compound	space group	system	method	result	observed
Zr₄CN₃	Pmmm, orthorhombic	-	PET-OMat-S (machine-learned potential)	average volume per atom 12 Å³/atom	-
lead(II,IV) oxide (Pb₃O₄)	Pbam, orthorhombic	under uniaxial strain of +3% in the [010] direction	r²SCANh	theoretical band gap Eg 1.9 eV	unstrained Pb3O4 (P42/mbc): band gap = 2.1 eV (powder, optical)
CaNi3In2	P6/mmm	-	PET-OMat-S (machine-learned potential)	elastic stiffness c44 48.63 GPa; Poisson's ratio (Hill) 0.277; speed of sound (longitudinal, polycrystalline) 4.684 km/s; polycrystalline transverse sound velocity 2.601 km/s; Debye temperature from elastic constants 329.2 K	-
Bi₂CeLi₃	P3̄m1, trigonal	+1.5% biaxial strain parallel to (101̄0)	HISS	magnetic moment 0.2 μB/atom	-